Simulation summary

Re2O5(OH) (space group Amm2) / r²SCAN / bulk modulus K: 145 GPa
YbOsPtB2 (space group C2/c) / r²SCAN / bulk modulus K: 172 GPa
RbCuO₂ (space group Cmcm), spin polarisation off / r²SCAN / bulk modulus K: 38 GPa
LaIr₂SnGe (space group P4/nmm) / r²SCAN / bulk modulus K: 151 GPa
RbNaTa2O6 (space group Fm-3m) / r²SCAN / bulk modulus K: 209 GPa
MgZr₂In₇ (space group P4/m) / r²SCAN / bulk modulus K: 74 GPa
BeMoO₄ (space group F4̄3m) / r²SCAN / bulk modulus K: 88 GPa
LaNiGa₂ (space group Cmcm) / r2SCAN+rVV10 / bulk modulus K: 94 GPa
RbHoF₄ (space group P6/mmm) / r2SCAN+rVV10 / bulk modulus K: 49 GPa
Lu₂ZrS₄ (space group P2/m) / r²SCAN / bulk modulus K: 83 GPa
BaMg(CO₃)₂ (space group R3̄) / r²SCAN / bulk modulus K: 77 GPa; vs experimental value: BaMg(CO3)2 (R-3c): bulk modulus 66.2 GPa (single crystal, single-crystal X-ray diffraction in a diamond-anvil cell)
Ca₃NiMn₆O₁₆ (space group Cm) / r²SCAN / bulk modulus K: 103 GPa
VPdP₈ (space group P3̄1c) / r²SCAN / bulk modulus K: 104 GPa
Gd4ScN5 (space group R-3m) / r²SCAN / bulk modulus K: 166 GPa
FeAlO₃ (space group Pna2₁) / r2SCAN+U / bulk modulus K: 200 GPa
HoAu₄ (space group P2₁/m) / GGA-PBE / bulk modulus K: 114 GPa